Calculated properties

ScBi2AlO6 (space group R3) was studied in MACE-MPA-0+D3(BJ) (machine-learned potential), where its bulk modulus B equals 112 GPa. Within PBEsol, a bismuth substitutional on tellurium (next to 2 Mo and 1 W) in a sheet of MoWTe<sub>4</sub> (1 in 24) is found to have a WF of 4.73 eV. BAlPSb (space group R3m) was studied in PBEsol, where its cell parameter a equals 3.770 Å, its c-axis lattice parameter equals 18.83 Å, its crystal density equals 4.096 g/cm³, its average nearest-neighbor distance equals 2.148 Å and its average P nearest-neighbor distance equals 1.971 Å. Within PBEsol, the (0001) surface of beta-Sn3N4 (space group P63/m) (5.2 Å film) is found to have an ionization potential (IP) of 5.67 eV. Measurements on Sn3N4 (Fd-3m) find an ionisation energy of 5.9 eV (film). Within r2SCAN, the (11-20) surface of ScY2AlO6 (space group P-6m2) (5.3 Å film) is found to have an ionization potential (IP) of 5.03 eV. Nb<sub>2</sub>PdS<sub>6</sub> (space group C2/m) was studied in PBE+D3(BJ), where its cell volume per atom equals 18.4 Å³ per atom. A two-dimensional crystal of CrSiTeS<sub>2</sub> was studied in WC (remark: not the ground state; doubtful: it includes the strain energy of another functional's geometry), where its formation enthalpy equals -0.43 eV per atom. A neutral Sb-on-Al antisite (site 2 of 2) in InAl3Sb4 (space group Amm2) (32-atom cell, from the pure elements) was studied in PET-OMat-S (machine-learned potential), where its formation energy equals 1.33 eV. AlGa<sub>3</sub>N<sub>4</sub> (space group P3m1) was studied in PET-OMAD-S (machine-learned potential), where its cell volume per atom equals 11.2 Å³ per atom. Within PBE, the (100) surface of SrFe2As2 (space group I4/mmm) (6.0 Å film) is found to have a WF of 3.65 eV. Within PBE, GaMg<sub>6</sub>Sb (space group Pmm2) is found to have an average DOS within approximately ±0.4 eV of the Fermi level of 0.425 states/eV per atom. A two-dimensional crystal of ZrHf<sub>2</sub>SeS<sub>5</sub> was studied in HSE03, where its calculated width of the largest electronic gap close to E<sub>F</sub> equals 1.586 eV and its calculated HOMO-LUMO energy gap ΔE<sub>HL</sub> equals 1.586 eV. A neutral indium vacancy (site 3 of 3) in GaInTe<sub>2</sub> (space group Pm) (24-atom cell) was studied in PBE+D4, where its average DOS within approximately ±0.4 eV of the Fermi level equals 0.359 states/eV per atom. Al<sub>8</sub>Ti<sub>3</sub> (space group C2/m) was studied in PBE, where its crystal density equals 3.375 g/cm³, its average nearest-neighbor distance equals 2.732 Å, its cell parameter a equals 9.494 Å, its b equals 3.842 Å, its c-axis lattice parameter equals 10.00 Å and its conventional-cell β equals 104.2 °. Within SevenNet-l3i5 (machine-learned potential), BaSrTiSnO6 (space group I-4) is found to have a formation enthalpy of -2.65 eV per atom. A two-dimensional crystal of TiS<sub>2</sub> (titanium disulphide) (space group P-3m1) (2 layers) was studied in PBEsol (remark: doubtful), where its average DOS within approximately ±0.2 eV of the Fermi level equals 0.154 states/eV per atom. Within PBEsol+D3(BJ), Sn<sub>2</sub>Si<sub>4</sub>C<sub>5</sub>Ge (space group Cm) is found to have an average DOS within approximately ±0.4 eV of the Fermi level of 0.091 states/eV per atom. Within PBE, a neutral interstitial nitrogen atom in Cu3Au-type Ni<sub>3</sub>Mn (32-atom cell) is found to have a maximum atom-resolved spin moment of 3.345 μB. An aluminum substitutional on cobalt (site 1 of 4) in Co<sub>8</sub>NbTa<sub>2</sub>Ti (space group P3m1) (12.5% Al) was studied in PBEsol, where its average DOS within approximately ±0.4 eV of the Fermi level equals 1.308 states/eV per atom, its spin polarization P close to the Fermi level equals -5.04 %, its total spin magnetic moment of the cell equals 1.079 μB and its maximum atom-resolved spin moment equals 0.521 μB. A neutral aluminum vacancy in AlGaO<sub>3</sub> (space group R-3) (40-atom cell, from the pure elements) was studied in PBE (remark: doubtful: it includes the strain energy of another functional's geometry), where its formation energy equals 12.18 eV. P substituting for Si in 2H-SiC (space group P63mc) (4.17% P) was studied in PBE, where its cell parameter a equals 3.085 Å, its c-axis lattice parameter equals 5.072 Å, its average bond length at the dopant site (4 nearest neighbors) equals 1.832 Å and its ΔV/V (per-atom volumes) equals -0.493 %. Within LDA, the (11-20) surface of HfSiC2 (space group P3m1) (5.0 Å film) is found to have an ionization potential (IP) of 3.94 eV. a (11-20)-oriented Ga<sub>5</sub>PAs<sub>4</sub> surface (space group R3m) (4.0 Å film) was studied in PBEsol, where its E<sub>vac</sub> − E<sub>CBM</sub> equals 3.73 eV. A neutral tin vacancy in rutile tin(IV) oxide (24-atom cell, Sn-rich) was studied in PBEsol (remark: doubtful: the run may have ended in a false, metastable or unconverged electronic or spin state), where its formation energy equals 12.74 eV. Mn<sub>2</sub>PAs (space group Pmc2<sub>1</sub>) was studied in PBEsol, where its net magnetization equals 0.74 μB/atom. A neutral Li interstitial in Zn6S3SeTe2 (space group Pmm2) (24-atom cell) was studied in PBEsol, where its maximum displacement of a host atom from its unrelaxed position equals 0.163 Å. A neutral copper vacancy in 2H delafossite copper indium oxide (32-atom cell, from the pure elements) was studied in PBEsol, where its formation energy equals 1.25 eV. Within PBE+D3(BJ), a two-dimensional crystal of MoWO<sub>4</sub> (space group Cm) (1 layer) is found to have a hole effective mass m<sub>h</sub>* harmonically averaged over directions of 0.777 m0. Within PBE, a neutral bismuth vacancy in a sheet of BiSbSe<sub>3</sub> (20-atom cell) (remark: doubtful) is found to have a WF of 5.95 eV. Au<sub>2</sub>Cs<sub>2</sub>I<sub>5</sub>Br (space group Fmm2) was studied in PBE, where its hole effective mass m<sub>h</sub>* harmonically averaged over directions equals 0.242 m0 and its formation energy referenced to the I4/mmm phases of CsAuBr<sub>3</sub> and CsAuI<sub>3</sub> equals 2.245 meV/atom. Within PBE, a (11-20)-oriented SnInAg surface (space group P3m1) (8.5 Å film) is found to have a surface energy σ of 0.30 J m⁻². A fluorine substitutional on oxygen in TiO<sub>2</sub> (titanium(IV) oxide) (space group Fd-3m) (25% F) was studied in PBE (remark: doubtful), where its total spin magnetic moment of the cell equals 1 μB and its maximum atom-resolved spin moment equals 0.343 μB.